DFT results

PBEsol gives La2CaS4 [I-42d] (biaxial ε∥ = -2%, (001) plane) an out-of-plane strain ε⊥ for the (001) orientation of 1.390 %. PBEsol predicts that ordered ZnS0.8Se0.2 [R3m] (-1% axial strain in the [0001] direction) has a unit-cell edge length a of 3.835 Å, a unit-cell edge length c of 46.52 Å, a theoretical density of 4.490 g cm⁻³, a mean nearest-neighbor separation of 2.323 Å, a minimum distance from Se to its nearest neighbors of 2.392 Å and a distance from Se to its farthest first-shell neighbor of 2.426 Å. PET-OMat-S+D3(BJ) (machine-learned potential) predicts that 1T-SnSSe has a compression modulus of 36 GPa. vdW-DF-cx gives a nanosheet of MoWS2Te2 a formation enthalpy of -0.42 eV/atom. PET-OMAD-S (machine-learned potential) predicts that ordered W0.375Mo0.625N [P-3m1] has a formation enthalpy of -0.55 eV/atom. PBE+D3(BJ) predicts that Hf2Ta2TiSe10 [P3m1] (+1.5% biaxial strain in the (0001) plane, other dimensions held) has a density of electronic states g(E) within roughly 0.4 eV on either side of the Fermi level of 0.360 states/eV per atom, a ΔE vs. the undeformed cell of 4.217 meV atom⁻¹ and an average in-plane normal stress (+ tensile, − compressive) of 2.062 GPa. GLLB-SC gives GeSi2O6 [C222] (-0.5% uniaxial strain along [001]) (remark: doubtful) a harmonic mean of the directional hole effective masses of 3.097 m₀. PBEsol gives MnNiSbI [P3m1] an atomic volume of 20.1 A^3/atom. HSE06@PBE gives SnSi2O6 [C2] (constrained to the GeSi2O6 lattice) a calculated electronic band gap of 5.11 eV. PBEsol gives Zn2Te3O8 [C2/c] (+2% biaxial strain in the (001) plane) (remark: doubtful) a harmonic mean of the directional hole effective masses of 4.163 m₀. PBEsol gives tetragonal TiBaO3 [P4mm] (+1% strain along [001], no Poisson relaxation) a mean nearest-neighbor separation of 2.087 Å, a minimum distance from Ba to its nearest neighbors of 2.793 Å and a distance from Ba to its farthest first-shell neighbor of 2.921 Å. GFN1-xTB (tight binding) gives Mo2W2S5Se3 [Pm] a harmonic mean of the directional hole effective masses of 0.996 m₀. r2SCAN gives Y3In2Al2GaN8 [Cm] an atomic volume of 12.2 A^3/atom. In the lab, Co (Fm-3m) shows a volume of 11.13 Å³/atom (diffraction). PBE predicts that Co [Fm-3m] has an atomic volume of 10.9 A^3/atom. PET-OMat-S (machine-learned potential) predicts that Hf4Co7Ge6 [Im-3m] (-0.75% biaxial strain in the (110) plane) has a ΔE vs. the undeformed cell of 1.774 meV atom⁻¹ and an average in-plane normal stress (+ tensile, − compressive) of -2.705 GPa. PBE0@PBE predicts that Nb2ZnCdS7 [C2] (biaxial ε∥ = -0.75%, (001) plane) has a calculated direct gap Eg,dir of 2.281 eV.